Computed values

Formula  Space group  System  Theory  Remark  Calculated E_gap [eV]  experimental value
NH4CuF3  Fdd2  -  HSE06 hybrid DFT  -  4.41  -
Rb3SmSb2  Ia-3  -  HSE06 hybrid DFT  4f levels left out  1.75  -
orthorhombic Sn3Mg5Ge2P10  Pna2_1, No. 33  -  HSE06 hybrid DFT  -  2.16  -
orthorhombic AuZnF3  Pca2_1, No. 29  -  r2SCAN meta-GGA  -  0.86  -
monoclinic TaCsS4  Cc, No. 9  -  HSE06 hybrid DFT  -  2.03  -
orthorhombic Ag3VO4 (silver orthovanadate)  Pna2_1, No. 33  -  HSEsol  -  1.90  -
clinopyroxene zinc metasilicate  C2/c, No. 15  non-spin-polarized  r2SCAN+U+rVV10  -  4.18  -
L12 PdCo3  -  -  r2SCAN meta-GGA  -  0.00  -
rhombohedral MgGeN2 (magnesium germanium nitride)  R-3m, No. 166  -  HSE06 hybrid DFT  -  3.76  MgGeN2 (Pna21): band gap 4.28 eV (film, optical transmittance)
rhombohedral Ni6O5F2  R-3m, No. 166  -  HSE06+D3  -  4.82  -
cubic Mg2PbO4  Fd-3m, No. 227  -  HSE06 hybrid DFT  -  2.12  -
triclinic CoMnO5B  P-1, No. 2  -  r2SCAN+U  -  1.64  -
monoclinic RbLiN2O6  P2_1, No. 4  -  HSE06 hybrid DFT  -  5.31  -
SnS3  P21/m  -  r2SCAN+rVV10  -  0.93  -
monoclinic GeNb2O5  P2_1/c, No. 14  -  r2SCAN meta-GGA  -  0.59  -
monoclinic BiCoO3 (bismuth cobaltate)  Cc, No. 9  -  r2SCAN+U  -  1.39  BiCoO3 (tetragonal perovskite, P4mm): band gap 1.7 eV (powder, soft X-ray emission and absorption)
trigonal TiNiB6N6F6  P312, No. 149  -  r2SCAN meta-GGA  -  0.23  -
orthorhombic CaCO3 (calcium carbonate)  Pnma, No. 62  -  HSE06 hybrid DFT  -  6.52  -
orthorhombic AgPd3Ge  Pbcm, No. 57  -  r2SCAN meta-GGA  -  0.00  -
tetragonal VLaP2  P4/nmm, No. 129  -  r2SCAN+rVV10  -  0.00  -
3R-copper indium oxide  -  -  r2SCAN meta-GGA  -  0.68  -
CaZn2P2  P-3m1  -  LAK  -  1.48  -
monoclinic Fe3MnGe4  Cm, No. 8  -  r2SCAN meta-GGA  -  0.00  -
triclinic Al2O5C  P-1, No. 2  -  HSE06+D3  -  6.90  -
orthorhombic PdCu4O5  Cccm, No. 66  -  HSE06 hybrid DFT  -  2.83  -
CuBO3  R-3c  -  r2SCAN+U  -  1.04  -
CoFeC2N6H12S4  P1  -  HSE06 hybrid DFT  -  1.67  -
B2 RuAl  Pm-3m  -  r2SCAN meta-GGA  -  0.00  band gap 0 eV (metallic, no gap)
NaLiCdSiSe4  Pc  -  HSE06 with spin-orbit coupling  -  3.21  -
rhombohedral Be5B12  R3m, No. 160  -  SCAN  -  0.00  -
orthorhombic AgMg3Fe2O10B2  Pbam, No. 55  -  r2SCAN+U  -  0.84  -
Hg3BeS4  Pmn21  -  r2SCAN meta-GGA  -  0.81  -